DFT results

C2 Cs1 Pt1 Rb1 (P3m1, No. 156) was studied in GGA-PBEsol, where its K_0 equals 39 GPa.

Within WC, CsAg2Cl3 (Immm) is found to have a lowest zone-center optical phonon frequency (negative if imaginary) of 29.38 cm-1.

LuAuGe (P63mc) (-2% uniaxial strain along [1-100]) was studied in GGA-PBEsol, where its cell volume per atom equals 19.4 A^3/atom. Measurements on unstrained LuAuGe (P63mc) find a volume of 19.68 Å³/atom (diffraction).

B1 Ir2 La1 Zn2 (P4/mmm, No. 123) was studied in MACE-MPA-0 (machine-learned potential), where its cell volume per atom equals 16.8 A^3/atom.

Within HSE, Cd1 Mg1 S4 Zn2 (P-42m, No. 111) (+2% biaxial strain in the (001) plane) is found to have a calculated E_g of 3.02 eV.

β-PdCu (-1.5% biaxial strain in the (111) plane) was studied in PET-OMAD-S (machine-learned potential), where its cell volume per atom equals 12.7 A^3/atom. As measured, unstrained PdCu (Pm-3m) has a volume of 13.34 Å³/atom (diffraction).

Within vdW-DF3-opt1, Ca6ZrSe8 (Fm-3m) (at 4 GPa) is found to have a cell volume per atom of 24.5 A^3/atom.

ordered Mg0.5Cd0.5S (R3m, No. 160) was studied in WC, where its heat of formation equals -1.04 eV/atom.